1. monoclinic Ca₃PbTi₄O₁₂ (Pm): r²SCAN [101̄]-direction electron mass 0.66 m₀, electron mass parallel to the b-axis 0.74 m₀
2. monoclinic C₄H₁₆Cl₄CuN₆ (C2/c): r2SCAN+rVV10 mean Bader charge on copper atoms 0.96 e, mean Bader charge on carbon atoms 1.08 e, mean Bader charge on nitrogen atoms -1.31 e, mean Bader charge on hydrogen atoms 0.32 e, mean Bader charge on chlorine atoms -0.64 e
3. monoclinic CaNTe (P2₁/c): r2SCAN+rVV10 N 2p orbital occupancy per atom 3.1, band center ε_2p − E_VBM of occupied N states -7.83 eV, Te 5s orbital occupancy per atom 1.8, band center ε_5s − E_VBM of occupied Te states -9.77 eV, Te 5p orbital occupancy per atom 5.4, band center ε_5p − E_VBM of occupied Te states -1.28 eV
4. CaCO3 (P-1): HSE calculated minimum direct band gap 7.04 eV, calculated E_gap with SO coupling 6.82 eV
5. orthorhombic K₃CrO₄ (Fmm2): r2SCAN+U electron effective mass m* 12.00 m₀
6. monoclinic Ti₄Mo₂In₃C₃ (C2/c): r²SCAN main component Vzz of the EFG tensor at Mo 3.02 ×10²¹ V/m², electric field gradient asymmetry η at the molybdenum nucleus 0.39, abs(CQ) for Mo 1.61 MHz, frequency of the uppermost Mo NQR line 0.469 MHz
7. monoclinic Tl₂Cu₂US₄ (C2/m): r²SCAN electron effective mass m* 3.20 m₀
8. cubic Zr₄Os₂N (Fd3̄m): r²SCAN ωp 1.62 eV, root-mean-square Fermi velocity 2.36 ×10⁵ m/s, product of resistivity and mean free path 48.8 ×10⁻¹⁶ Ω m²
9. orthorhombic Ni₅Pt₂Si₃ (Cmc2₁): r²SCAN Ni 3d orbital occupancy per atom 8.9, occupied Ni 3d band center relative to the Fermi level -2.11 eV, Pt 5d orbital occupancy per atom 9.0, occupied Pt 5d band center relative to the Fermi level -4.05 eV, Si 3p orbital occupancy per atom 3.0, occupied Si 3p band center relative to the Fermi level -4.93 eV
10. monoclinic RbKMnBr₄ (P2₁/m): r2SCAN+U+rVV10 main component Vzz of the EFG tensor at Rb -1.50 ×10²¹ V/m², electric field gradient asymmetry η at the rubidium nucleus 0.22, abs(CQ) for Rb 4.85 MHz, frequency of the uppermost Rb NQR line 2.44 MHz, main component Vzz of the EFG tensor at K -0.86 ×10²¹ V/m², electric field gradient asymmetry η at the potassium nucleus 0.82
11. La2Mg4FeCu (Amm2): r²SCAN NN La–Fe separation 2.77 Å, NN Mg–Cu separation 2.77 Å, NN Mg–Fe separation 2.82 Å, NN La–Cu separation 2.95 Å
12. orthorhombic La₂MgZnTe₅ (Cmc2₁): r2SCAN+rVV10 V/N 29.9 Å^3/atom
13. hexagonal LaCu₃Zn₂ (P6/mmm): r²SCAN CIELAB lightness L* 81, a* value 5, b* value 8, C* value in CIELAB color space 10
14. monoclinic Ba₄PtI₃ (P2/c): r2SCAN+rVV10 calculated E_gap with SO coupling 0.00 eV
15. cubic GdAg₂In (Fm3̄m): r²SCAN (remark: metallic, and in good metals electrons carry most of the heat) K/μ 3.16, speed of longitudinal sound waves 3.53 km s⁻¹, sound velocity vT (shear mode) 1.66 km s⁻¹, average sound velocity 1.87 km s⁻¹, Debye temperature TD 201 K, minimum lattice thermal conductivity κ_min 0.49 W/m-K
16. rhombohedral Fe₄Ru₈Ga₃Ge (R3̄m): r²SCAN NN Fe–Ru separation 2.54 Å, NN Ru–Ge separation 2.56 Å, NN Ru–Ga separation 2.58 Å
17. La2NiZn3Ge4 (P-4m2): r²SCAN volumetric mass density 7.19 g/cm3
18. tetragonal HfZrGe (I4/mmm): r²SCAN interband ε2 averaged over 800–2500 nm 30
19. tetragonal Nb₂VAu₂ (I4/mmm): r²SCAN V/N 16.8 Å^3/atom
20. hexagonal BaMn₃Ge₂ (P6₃/mmc): r²SCAN Ba 5p orbital occupancy per atom 6.0, occupied Ba 5p band center relative to the Fermi level -13.73 eV, Mn 3d orbital occupancy per atom 5.5, occupied Mn 3d band center relative to the Fermi level -3.36 eV, Ge 4s orbital occupancy per atom 1.6, occupied Ge 4s band center relative to the Fermi level -8.57 eV
21. orthorhombic Nb₃O₈ (Pmma): HSE calculated band gap 0.00 eV
22. CsNaLiP (R3m): r2SCAN+rVV10 shifted to the HSE06 gap refractive index at 589 nm (E ⊥ c) 2.91, real part of the refractive index for E ∥ c at 589 nm 3.28
23. rhombohedral Y₈Bi₃AsTe₄ (R3̄m): r2SCAN+rVV10 density of states at the Fermi level with spin-orbit coupling 0.43 per eV per atom
24. monoclinic Ca(OH)₂ (C2/c): r²SCAN V/N 9.7 Å^3/atom; vs lab value: Ca(OH)2 (P-3m1): volume = 10.96 Å³/atom (298 K, diffraction)
25. monoclinic Ag₂SeS₃ (Cc): r²SCAN mean Bader basin volume V_Bader of Ag 21.3 Å3, mean Bader basin volume V_Bader of Se 20.0 Å3, mean Bader basin volume V_Bader of S 24.1 Å3
26. triclinic TlRe₃Se₄Cl₂ (P1̄): r2SCAN+rVV10 mh* (9° from a*) 1.5 m₀, effective mass of holes at 9° to the b-axis 11 m₀, m* of holes at 7° from the normal to (001) 18 m₀
27. monoclinic C₈H₁₂BrN₃O₃S (P2₁): r2SCAN+rVV10 ∂Eg/∂p -72.0 meV/GPa, calculated slope of Eg versus the natural logarithm of volume 1.19 eV, calculated aV (lowest direct gap) 1.19 eV, bulk modulus B 16.5 GPa
28. La5Ir2Cu (I4/mcm): r²SCAN V/N 27.8 Å^3/atom
29. rhombohedral BaLaMg₁₇ (R3m): r²SCAN V/N 25.6 Å^3/atom
30. C24H30Cd2N2O10 (P-1): r2SCAN+rVV10 45 component of the elastic stiffness tensor in Voigt notation 0.2 GPa, 46 component of the elastic stiffness tensor in Voigt notation -1.2 GPa, 56 component of the elastic stiffness tensor in Voigt notation -1.3 GPa
31. Ba2AuAl6Si4 (R-3m): r²SCAN formation energy per atom -0.38 eV/atom
32. orthorhombic Y₃Co₃Zn (Cmcm): r²SCAN density of states at the Fermi level 0.56 per eV per atom